## 1L SnS2 on 1L HfS2 in parallel orientation with AbC BcA registry, stacking written from the bottom layer up, anion sites capitalized, lattice mismatch fully accommodated by strain
optB86b-vdW results
remark: not checked against measurements
valence band maximum relative to the vacuum above: -6.600 eV
conduction band minimum relative to the vacuum above: -5.470 eV

## H-covered Ge(100) at 3.1 H atoms/nm², starting from the clean p(2×2) buckled-dimer surface, removal of one surface atom as GeH(g), A = 1.28 nm² per surface cell
RPBE//r2SCAN+rVV10 results
remark: not checked against measurements; an upper bound
removal energy (at the easiest site found, with any ligands taken from the surface): 4.14 eV

## F adsorbed on a freestanding WSe2 monolayer, coverage of 0.66 × 10¹⁴ cm⁻²
r2SCAN+rVV10 results
remark: not checked against measurements
adsorption energy (negative if bound): -1.52 eV
adsorption energy (against half a free F2 molecule): -0.66 eV

## dissociative electron attachment to gas-phase GeOF2 yielding F⁻ and GeOF
B2GP-PLYP-D3(BJ)//ωB97X-D3(BJ) results
remark: not checked against measurements
thermochemical threshold energy at 0 K: 1.39 eV

## a single Ru adatom on two layers of pseudomorphic Ir on Rh(111)
PBEsol results
remark: the same calculation in r2SCAN+rVV10 missed its lab check on metal adatoms; functionals disagree on its spin; the added element's arrangement is assumed
adsorption energy from the free atom (negative if bound): -5.704 eV

## bare amorphous HfO2, recoil ejection of O from the surface, PKA: outermost O with 2 O–Hf bonds to the surface, direction: outward normal, cell: 1.19 nm², temperature: 0 K
r2SCAN molecular dynamics results
remark: not checked against measurements; a learned potential made the glass
outward kinetic energy left to the O once it has escaped (estimated after a recoil of 10.46 eV): 0.33 eV
outward kinetic energy left to the O once it has escaped (estimated after a recoil of 13.7 eV): 3.75 eV

## the gas-phase dissociation CHBrI → CHI + Br
CCSD(T)//ωB97X-D3(BJ) results
remark: not checked against measurements; a ground state's spin is unsure; spin-contaminated
bond dissociation energy at 0 K: 2.99 eV

## Zn2SiO4 (amorphous), reaction Si-O + H2O → Si-OH + H-O of one molecule with one Si-O bond, at one 1.6 Å bond picked for a low transition state, with the attacked Si bonded to 4 O, and the leaving O to 1 Si and 1 Zn at an angle of 109° to the bond, in the product
r2SCAN+rVV10 results
remark: a learned potential made the glass; other bonds change too
Bader charge of the attacked Si: 3.23 e
Bader charge of the leaving O: -1.29 e
Bader charge of the molecule's O: -1.46 e
Bader charge of the transferred H: 0.64 e

## B-ditantalum pentoxide in C2/c, No. 15, K interstitial defect (K(i)), using elemental reference phases for the atomic chemical potentials
r2SCAN with HSE06 band edges results
remark: a lower state may be missing; not checked against measurements
formation energy with Fermi level in mid gap: 0.01 eV
most stable charge with Fermi level in mid gap: 1 e

## gas-phase reaction SiCl3OCH(CH3)2 → SiCl3OC(CH3)2 + H
rev-vdW-DF2//PBE0-D3(BJ) results
remark: not checked against measurements
reaction enthalpy at 298 K: 391.1 kJ/mol

## wz-GaN:Ca,Zr with 8.33% Ca and 8.33% Zr as percentages of all cation sites, (0001) thin film under 0% biaxial strain, one quasirandom Ga40Ca4Zr4N48 supercell, monodomain state
LDA results
remark: the same calculation in r2SCAN+rVV10 missed its lab check
piezoelectric constant d33,f of a clamped film (along its normal): 4.04 pm/V

## reaction SiClOH* → OH* + SiCl* on Mo/Si-terminated tetragonal MoSi2(110)
harmonic transition-state theory on optB88-vdW//rev-vdW-DF2 results
remark: the same calculation in rev-vdW-DF2 missed its lab check on barriers
log10 of the forward rate constant in s⁻¹ (200 °C): 2.6
log10 of the forward rate constant in s⁻¹ (300 °C): 4.2
log10 of the forward rate constant in s⁻¹ (400 °C): 5.3
log10 of the backward rate constant in s⁻¹ (300 °C, per site at unit coverages): 6.5

## two-atom system of uncharged Al and Sb in free space, ΔE = E_pair − ΣE_atom, lowest electronic state identified
scalar-relativistic ωB97M-V results
remark: not checked against measurements; the basis may hold a barely bound electron too tightly
interaction energy (0.4 Å apart): 2351.7 eV

## iridium monosilicide(011) surface in Pnma, No. 62, outer planes as cut: Ir2/Si2/Si2/Ir2 at depths of 0.0/0.8/1.9/2.7 Å, axes: 5.6 × 3.3 × 6.3 Å
rev-vdW-DF2 results
remark: not checked against measurements
work function: 4.94 eV
expt.: IrSi (Pnma): work function = 5.08 eV (photoemission in UHV)

## interstitial F in the subsurface of Al/Sc-terminated Al3Sc(111), adsorbate density 10.3 F nm⁻² (9/cell), lowest-energy subsurface position of the weakest-bound atom for depths down to 2.15 Å, remaining adsorbates on the surface
rev-vdW-DF2 results
vibrational frequency of F in the fixed host (lowest of three modes): 234 cm⁻¹
vibrational frequency of F in the fixed host (middle of three modes): 307 cm⁻¹
vibrational frequency of F in the fixed host (highest of three modes): 348 cm⁻¹

## clean (110) surface of tungsten, MoCl5 adsorbed on a full inhibitor layer of tris(dimethylamino)(methyl)silane (bound by SiMe(NMe2)3 → SiC5H15N2* + C2H6N*; 1.3 per nm²), less one molecule per cell,, slab cell with a surface area of 1.48 nm²
transition-state theory on r2SCAN+rVV10 results
remark: not checked against measurements; with estimated vibrations
Arrhenius activation energy of molecular desorption (400 °C): 6.83 eV
log10 of the prefactor of molecular desorption in s⁻¹ (400 °C): 18.7
log10 of the rate constant of molecular desorption in s⁻¹ (250 °C): -47.2
log10 of the rate constant of molecular desorption in s⁻¹ (400 °C): -32.5
log10 of the rate constant of molecular desorption in s⁻¹ (550 °C): -23.2

## amorphous In-Ga-Zn-O (In:Ga:Zn = 5:1:3), O atom (of a hydroxyl; neighbours Zn at 1.96 Å (which has 4 O), In at 2.10 Å (5 O); H at 0.975 Å; 0.97 Å from the defect) at interstitial H (charge -1; as a hydroxyl; nearest metals Zn at 2.4 Å, Zn at 2.5 Å, In at 2.5 Å, In at 2.9 Å and In at 3.3 Å)
HSE06 ΔSCF on r2SCAN geometries results
remark: a learned potential made the glass; it may ionize in a larger cell; metals trap two of the electrons, and in HSE06 such forms are almost never as stable as charge +1; includes a lasting rearrangement of the glass; without the cell's charged background, about 0.2 eV higher per unit of positive charge
core-level O 1s binding-energy shift (relative to its element's mean in the defect-free film): 2.07 eV

## an extra Ga atom in hydrogenated amorphous silicon carbonitride (SiCN:H) with 39% H, charge 0, mean over cells' lowest sites
r2SCAN results
remark: this method missed its lab check; the glass is a bond-switching model
distance from Ga to its nearest atom: 1.70 Å

## elemental silicon in Fd-3m, No. 227, In solute atom at an Si lattice site, coherent TB on (111),, q = 0, impurity together with the carrier it contributes, as at high dopant concentration
PBEsol on rescaled r2SCAN geometries (VASP) results
remark: not checked against measurements
segregation energy (on the site nearest the fault plane, negative if bound): -0.099 eV

## bare TiN(100), surface N atom (bonded to 5 Ti, and to Mo of the adsorbate; level with the adsorbate-free surface's top heavy atom) beside the adsorbed product of the step MoF6 → MoF5* + F*, coverage 0.86 per nm²
r2SCAN+rVV10 results
remark: the program warned about the relaxation's electronic state; may be in another magnetic state; the product may have lower forms
shortest bond length N-Ti: 2.02 Å
longest bond length N-Ti: 2.18 Å
bond length N-Mo (to the adsorbate): 2.11 Å

## TiCp(OMe)3 adsorbed on bare Cu(111), molecular adsorption, coverage 1.14 nm⁻²
rev-vdW-DF2 results
shortest bond from adsorbate O to surface Cu: 2.23 Å

## β-zirconium monosilicide, at the r2SCAN equilibrium geometry, lattice constants ordered c < a < b
LAK + Boltzmann transport with a constant mean free path results
remark: the same calculation in r2SCAN missed its lab check; a component's sign depends on the scattering that is assumed
ordinary weak-field Hall coefficient at 295 K (negative if electron-like) (field along a): -12.2 ×10⁻¹⁰ m³/C
ordinary weak-field Hall coefficient at 295 K (negative if electron-like) (field along b): -0.029 ×10⁻¹⁰ m³/C
ordinary weak-field Hall coefficient at 295 K (negative if electron-like) (field along c): -18.3 ×10⁻¹⁰ m³/C
ordinary weak-field Hall coefficient at 295 K (negative if electron-like) (averaged over directions): -10.2 ×10⁻¹⁰ m³/C

## Al/Rh-terminated RhAl(110) with adsorbed Al(CH2CHCH2)I2
detailed balance with unit sticking on RPBE//rev-vdW-DF2 results
remark: the same calculation in rev-vdW-DF2 missed its lab check on binding energies; some starts fell apart, so it may be short-lived
log10 of the desorption rate constant in s⁻¹ (200 °C): 0.6
log10 of the desorption rate constant in s⁻¹ (300 °C): 3.8
log10 of the desorption rate constant in s⁻¹ (400 °C): 6.0

## bare Ru(0001), surface Ru atom (bonded to 9 Ru, and to 2 C and Ru of the adsorbate; 0.2 Å above the adsorbate-free surface's top heavy atom; one of 3 alike) beside intact adsorbed tricarbonyl(2,3-dimethylbutadiene)ruthenium, coverage 0.99 per nm²
r2SCAN on r2SCAN+rVV10 geometries results
remark: at best metastable, as a reacted form is lower
Bader charge of Ru (ground state): 0.12 e
Bader charge of Ru (with the core hole, counting its charge): -0.17 e
range of the initial-state Ru 3d5/2 shifts over the like atoms (highest less lowest): 0.07 eV